C9H6N2O5 (P-1): theory against experiment

Volume: calculated: r2SCAN+rVV10 9.66 Å³/atom | measured: 10.42 Å³/atom (293 K, diffraction)